{"compound": "WMoN", "space_group": "No. 109", "method": "optB88-vdW", "density of states within about 0.2 eV of the Fermi energy [states/eV per atom]": 0.644}
{"compound": "AlB2-type scandium diboride", "space_group": "No. 191", "method": "PBEsol", "density of states within about 0.2 eV of the Fermi energy [states/eV per atom]": 0.307, "mean Fermi speed [10⁵ m/s]": 6.070, "polarization-averaged intraband plasma energy [eV]": 5.682, "intraband plasma energy for polarisation parallel to the basal plane [eV]": 5.821, "Drude plasma energy ħω_p along the c axis [eV]": 5.394, "orientation-averaged ρλ product [10⁻¹⁶ Ω m²]": 9.628}
{"compound": "CoNiGe₂", "space_group": "No. 123", "method": "PBEsol", "density of states within about 0.2 eV of the Fermi energy [states/eV per atom]": 0.708, "mean Fermi speed [10⁵ m/s]": 3.768, "spin polarisation near the Fermi level [%]": -34.82, "maximum site-projected spin moment [μ_B]": 0.453, "polarization-averaged intraband plasma energy [eV]": 5.701, "intraband plasma energy for polarisation parallel to the basal plane [eV]": 5.686}
{"compound": "Ti₂RuAl", "space_group": "No. 123", "system": "at the lattice parameters of Ti₂RuCu", "method": "PBEsol", "density of states within about 0.2 eV of the Fermi energy [states/eV per atom]": 0.882, "mean Fermi speed [10⁵ m/s]": 2.534}
{"compound": "PtCu3", "space_group": "Pmmm", "method": "r2SCAN", "density of states within about 0.2 eV of the Fermi energy [states/eV per atom]": 0.327, "mean Fermi speed [10⁵ m/s]": 7.197, "polarization-averaged intraband plasma energy [eV]": 6.463, "orientation-averaged ρλ product [10⁻¹⁶ Ω m²]": 9.727}
{"compound": "Li₂PtGa", "space_group": "No. 216", "method": "optB88-vdW", "density of states within about 0.2 eV of the Fermi energy [states/eV per atom]": 0.346, "mean Fermi speed [10⁵ m/s]": 8.473}
{"compound": "TaReMoP₃", "space_group": "No. 174", "method": "PBEsol", "density of states within about 0.2 eV of the Fermi energy [states/eV per atom]": 0.351, "Hill shear modulus [GPa]": 136.8, "VRH Young's modulus [GPa]": 345.2, "elastic stiffness constant C11 [GPa]": 352.9, "elastic stiffness constant C12 [GPa]": 142.9, "elastic stiffness constant C13 [GPa]": 182.7}
{"compound": "elemental lithium (Li)", "space_group": "No. 229", "method": "LDA", "density of states within about 0.2 eV of the Fermi energy [states/eV per atom]": 0.477, "mean Fermi speed [10⁵ m/s]": 8.188, "polarization-averaged intraband plasma energy [eV]": 6.879, "orientation-averaged ρλ product [10⁻¹⁶ Ω m²]": 8.875, "experiment": "plasma energy = 6.4 eV (by fitting optical data)"}
{"compound": "blue gold (AuIn₂)", "system": "+1.6% equibiaxial strain in (001)", "method": "PBEsol", "density of states within about 0.2 eV of the Fermi energy [states/eV per atom]": 0.348, "mean Fermi speed [10⁵ m/s]": 11.39, "polarization-averaged intraband plasma energy [eV]": 7.347, "intraband plasma energy for polarisation parallel to the basal plane [eV]": 7.434, "Drude plasma energy ħω_p along the c axis [eV]": 7.169, "orientation-averaged ρλ product [10⁻¹⁶ Ω m²]": 11.22}
{"compound": "L1₁-ordered PtCu", "system": "+3% equibiaxial strain in (0001)", "method": "PBE", "remark": "doubtful", "density of states within about 0.2 eV of the Fermi energy [states/eV per atom]": 0.524, "mean biaxial stress (tension positive) [GPa]": 9.047}
{"compound": "rutile-type iridium(IV) oxide", "system": "-1.2% equibiaxial strain in (001)", "method": "LDA", "density of states within about 0.2 eV of the Fermi energy [states/eV per atom]": 0.452}
{"compound": "SrAl2", "space_group": "Fd-3m", "system": "on the lattice of LaAl2", "method": "vdW-DF2", "density of states within about 0.2 eV of the Fermi energy [states/eV per atom]": 0.468}
{"compound": "CrB-type niobium monoboride", "space_group": "No. 63", "system": "under +2.25% shear between [010] and [001]", "method": "r2SCAN", "density of states within about 0.2 eV of the Fermi energy [states/eV per atom]": 0.228, "mean Fermi speed [10⁵ m/s]": 6.072, "polarization-averaged intraband plasma energy [eV]": 4.899, "orientation-averaged ρλ product [10⁻¹⁶ Ω m²]": 14.27, "energy relative to the unstrained structure [meV/atom]": 3.540, "shearing stress [GPa]": 4.442}
{"compound": "CdTe", "space_group": "P63/mmc", "method": "LDA", "density of states within about 0.2 eV of the Fermi energy [states/eV per atom]": 0.270, "mean Fermi speed [10⁵ m/s]": 4.384}
{"compound": "IrCuIn2", "space_group": "P4/mmm", "method": "r2SCAN", "density of states within about 0.2 eV of the Fermi energy [states/eV per atom]": 0.508, "mean Fermi speed [10⁵ m/s]": 4.601, "polarization-averaged intraband plasma energy [eV]": 4.841, "intraband plasma energy for polarisation parallel to the basal plane [eV]": 4.905, "Drude plasma energy ħω_p along the c axis [eV]": 4.711, "orientation-averaged ρλ product [10⁻¹⁶ Ω m²]": 12.87}
{"compound": "VNbCS", "space_group": "R3m", "method": "PBE", "density of states within about 0.2 eV of the Fermi energy [states/eV per atom]": 0.586, "mean Fermi speed [10⁵ m/s]": 3.223}
{"compound": "AlTi", "space_group": "P63/mmc", "method": "PBE", "density of states within about 0.2 eV of the Fermi energy [states/eV per atom]": 1.193, "mean Fermi speed [10⁵ m/s]": 2.985}
{"compound": "breithauptite (nickel monoantimonide)", "system": "-1.5% uniaxial strain parallel to [0001]", "method": "WC", "density of states within about 0.2 eV of the Fermi energy [states/eV per atom]": 0.529, "mean Fermi speed [10⁵ m/s]": 5.972}
{"compound": "TiNbMoC₂", "space_group": "No. 160", "method": "PBEsol", "density of states within about 0.2 eV of the Fermi energy [states/eV per atom]": 0.355, "Hill shear modulus [GPa]": 138.4, "VRH Young's modulus [GPa]": 349.2, "elastic stiffness constant C11 [GPa]": 471.3, "elastic stiffness constant C12 [GPa]": 101.2, "elastic stiffness constant C13 [GPa]": 151.8}
{"compound": "beta-Sn", "space_group": "I41/amd", "system": "at 1.5 GPa", "method": "PBEsol", "density of states within about 0.2 eV of the Fermi energy [states/eV per atom]": 0.456, "mean Fermi speed [10⁵ m/s]": 13.10, "elastic stiffness constant C11 [GPa]": 74.73, "elastic stiffness constant C12 [GPa]": 79.24, "elastic stiffness constant C13 [GPa]": 38.14, "elastic stiffness constant C33 [GPa]": 109.5, "experiment": "Sn (tetragonal, I41/amd) at ambient pressure: C12 = 59.8 GPa (single crystal, 298 K), C33 = 90.6 GPa (single crystal, 298 K); Sn (white tin, I41/amd) at ambient pressure: C11 = 75.29 GPa (single crystal, 288 K); Sn (β, I41/amd) at ambient pressure: C13 = 36.42 GPa (single crystal, 77 K)"}
{"compound": "AlB2-type tantalum diboride", "space_group": "No. 191", "system": "-3% equibiaxial strain in (112̄0)", "method": "WC", "density of states within about 0.2 eV of the Fermi energy [states/eV per atom]": 0.299, "mean Fermi speed [10⁵ m/s]": 9.207}
{"compound": "AgAl", "space_group": "No. 141", "method": "LDA", "density of states within about 0.2 eV of the Fermi energy [states/eV per atom]": 0.349, "mean Fermi speed [10⁵ m/s]": 9.961}
{"compound": "CrB-type calcium monosilicide", "space_group": "No. 63", "method": "PBE", "density of states within about 0.2 eV of the Fermi energy [states/eV per atom]": 0.452, "mean Fermi speed [10⁵ m/s]": 3.734}
{"compound": "MoGe", "space_group": "No. 187", "method": "PBE", "density of states within about 0.2 eV of the Fermi energy [states/eV per atom]": 0.400, "mean Fermi speed [10⁵ m/s]": 3.950}
{"compound": "CsCl-type YZn", "method": "PBEsol", "density of states within about 0.2 eV of the Fermi energy [states/eV per atom]": 1.147, "mean Fermi speed [10⁵ m/s]": 2.935, "Hill shear modulus [GPa]": 34.99, "VRH Young's modulus [GPa]": 89.34, "elastic stiffness constant C11 [GPa]": 96.76, "elastic stiffness constant C12 [GPa]": 51.67, "experiment": "C11 = 99.7 GPa (single crystal, single-crystal measurement), C12 = 46.5 GPa (single crystal, single-crystal measurement)"}
{"compound": "MoRu2Al", "space_group": "P4/mmm", "method": "PBE", "density of states within about 0.2 eV of the Fermi energy [states/eV per atom]": 0.680, "mean Fermi speed [10⁵ m/s]": 3.675}
{"compound": "A15 V₃Sn", "method": "r2SCAN", "density of states within about 0.2 eV of the Fermi energy [states/eV per atom]": 1.259}
{"compound": "β-brass (CuZn)", "space_group": "No. 221", "system": "-2% equibiaxial strain in (111)", "method": "LDA", "density of states within about 0.2 eV of the Fermi energy [states/eV per atom]": 0.237, "mean Fermi speed [10⁵ m/s]": 13.14}
{"compound": "HfWTiC3", "space_group": "P3m1", "system": "on the lattice of HfWVC3", "method": "revPBE", "density of states within about 0.2 eV of the Fermi energy [states/eV per atom]": 0.249}
{"compound": "L12 TaCo₃", "method": "PBEsol", "density of states within about 0.2 eV of the Fermi energy [states/eV per atom]": 0.969, "mean Fermi speed [10⁵ m/s]": 2.552, "polarization-averaged intraband plasma energy [eV]": 4.412, "orientation-averaged ρλ product [10⁻¹⁶ Ω m²]": 9.451}
{"compound": "vanadium aluminium carbide (V₂AlC)", "space_group": "No. 194", "system": "at the lattice parameters of Ti₂AlC", "method": "PBEsol", "density of states within about 0.2 eV of the Fermi energy [states/eV per atom]": 0.672}
{"compound": "Al", "space_group": "Fm-3m", "system": "at 6 GPa", "method": "PBE", "density of states within about 0.2 eV of the Fermi energy [states/eV per atom]": 0.376, "mean Fermi speed [10⁵ m/s]": 14.76, "polarization-averaged intraband plasma energy [eV]": 12.40, "orientation-averaged ρλ product [10⁻¹⁶ Ω m²]": 5.014, "experiment": "Al (Fm-3m) at ambient pressure: plasma energy = 14.76 eV (Drude fit to measurements, epsilon infinity taken as 1), product of resistivity and mean free path = 7.6 10⁻¹⁶ Ω m² (single crystal, by Fuchs' model, residual resistivity against thickness)"}